Calculated properties

W2CSi [P-6m2], (11-20) surface, 8.9 Å film; r²SCAN; surface energy σ: 2.69 J/m^2
orthorhombic GaAl$_5$As$_3$P$_3$ [No. 25]; DFT-LDA; harmonic mean of the directional hole effective masses: 0.264 m0; ΔH$_{mix}$ relative to GaAl$_5$As$_6$ (Pmm2) and GaAl$_5$P$_6$ (Pmm2): 7.743 meV atom⁻¹
tetragonal YScN$_2$(110) slab [No. 123], 4.7 Å film; HSE; E$_{vac}$ − E$_{VBM}$: 3.35 eV
MAX-phase niobium gallium carbide, neutral niobium vacancy, 32-atom cell; GGA-PBE; DOS near E$_F$ (about ±0.4 eV): 0.415 states/eV per atom
monoclinic magnesium metavanadate(110) slab [No. 12], 6.5 Å film; LDA+U (remark: doubtful: it includes the strain energy of another functional's geometry); surface energy σ: 0.75 J/m^2
rhombohedral Cd$_2$SiGeO$_6$ [No. 148]; MACE-MPA-0 (machine-learned potential); V/N: 10.1 Å^3/atom
tetragonal lithium hexafluorotitanate [No. 136], bismuth-for-titanium substitution, 1 in 4; r²SCAN+rVV10; net spin magnetic moment per cell: 1 μ_B; maximum site-projected spin moment: 0.140 μ_B
rhombohedral Mg$_2$Cd$_2$HgS$_5$(11-20) slab [No. 160], 6.1 Å film; GGA-PBEsol; E$_{vac}$ − E$_{VBM}$: 5.87 eV
tetragonal zirconium oxide(100) slab [No. 137], 7.1 Å film; GGA-PBEsol; calculated smallest valence-to-conduction band gap at the same k-point: 3.476 eV; vs observed: ZrO2 (tetragonal, P42/nmc): smallest direct gap 5.87 eV (film, nanostructure, 5 nm layers in Al2O3 nanolaminate, Al2O3 absorption subtracted, optical transmission and reflection)
alpha-zirconium monosilicide(100) slab [No. 62], 10.4 Å film; r²SCAN; DOS near E$_F$ (about ±0.2 eV): 0.499 states/eV per atom
rhombohedral tantalum disulphide [No. 166], two-dimensional crystal, 4 layers; WC (remark: doubtful: the differences between the cells may be largely numerical noise or rounding); DOS near E$_F$ (about ±0.2 eV): 0.481 states/eV per atom
rhombohedral GaInAsSb(11-20) slab [No. 160], 4.4 Å film; GGA-PBEsol; E$_{vac}$ − E$_{VBM}$: 4.97 eV
tetragonal TiAu$_2$(001) slab [No. 139], 12.7 Å film; WC; magnetization M: 0.14 μB/atom
trigonal NiCuAl(11-20) slab [No. 156], 5.3 Å film; MACE-MPA-0 (machine-learned potential); surface energy σ: 1.45 J/m^2
tetragonal SrHfZn$_2$ [No. 123]; MACE-MPA-0 (machine-learned potential); V/N: 22.8 Å^3/atom
tetragonal Li$_3$Cl$_2$I(100) slab [No. 139], 9.7 Å film; PET-OMAD-S (machine-learned potential) (remark: doubtful: the cell's symmetry or starting geometry may have kept it from a lower structure); surface energy σ: 0.22 J/m^2
orthorhombic ordered Ga$_{0.8}$Al$_{0.2}$P(010) slab [No. 44], 9.7 Å film; HSE06@PBE; electron affinity (EA): 4.24 eV
monoclinic ordered Hf$_{0.25}$Ti$_{0.75}$Si [No. 6], scandium-for-hafnium substitution, 1 in 4; GGA-PBE; substitution energy E$_{sub}$: 0.09 eV
L12 MnNi$_3$(111) slab, 8.2 Å film; DFT-LDA; magnetization M: 1.35 μB/atom
hexagonal hafnium(IV) silicate [No. 187], nitrogen-for-oxygen substitution (next to 1 Si), 1 in 24; GGA-PBEsol; lattice parameter a: 5.829 angstrom; c: 9.440 angstrom; mean dopant–nearest-neighbour distance: 1.705 angstrom; volume change per atom: 0.616 %
rhombohedral NaLiN$_2$O$_6$ [No. 148]; MACE-MPA-0+D3(BJ) (machine-learned potential); V/N: 11.2 Å^3/atom
elemental silicon; MACE-MPA-0 (machine-learned potential); B$_0$: 86 GPa; vs observed: bulk modulus 98.8 GPa (300 K)
monoclinic ordered Sc$_{0.5}$In$_{0.5}$N [No. 12]; WC; CBM effective mass: 0.43 m0
molybdenum(111) slab, 8.1 Å film; GGA-PBE (remark: doubtful: it includes the strain energy of another functional's geometry); surface energy σ: 3.07 J/m^2; vs observed: Mo (Im-3m): mean surface energy 3 J/m²
hexagonal zinc telluride(10-10) slab [No. 186], 11.1 Å film; GGA-PBEsol; calculated VBM–CBM gap: 1.66 eV; vs observed: ZnTe (P63mc): band gap 2.3 eV (nanostructure, micro-photoluminescence of single nanowires at room temperature)
tetragonal CuIr [No. 123]; r²SCAN; DOS near E$_F$ (about ±0.4 eV): 1.322 states/eV per atom; ΔH$_{mix}$ from the Fm-3m end members Ir and Cu: 263.1 meV atom⁻¹
monoclinic InGa$_2$Sb$_3$ [No. 8]; r²SCAN (remark: doubtful: the gap is so narrow that the bands may be inverted); harmonic mean of the directional hole effective masses: 0.041 m0
orthorhombic Y$_2$ScInAlN$_5$ [No. 44]; DFT-LDA; calculated VBM–CBM gap: 0.71 eV
tetragonal ThPd$_2$Si$_2$(100) slab [No. 139], 6.3 Å film; r²SCAN; surface energy σ: 1.75 J/m^2
ordered In$_{0.5}$Ga$_{0.5}$Se, neutral indium vacancy in a sheet, 32-atom cell; GGA-PBE (remark: doubtful); electron work function: 5.88 eV
BiSb5Se3Te6 [Cm], sheet, 1 layer; PET-OMAD-S+D3(BJ) (machine-learned potential); ΔH$_f$: -0.07 eV atom⁻¹
rhombohedral scandium(III) oxide [No. 167]; MACE-MPA-0+D3(BJ) (machine-learned potential); V/N: 11.7 Å^3/atom; vs observed: Sc2O3 (Ia-3): volume 11.92 Å³/atom (diffraction)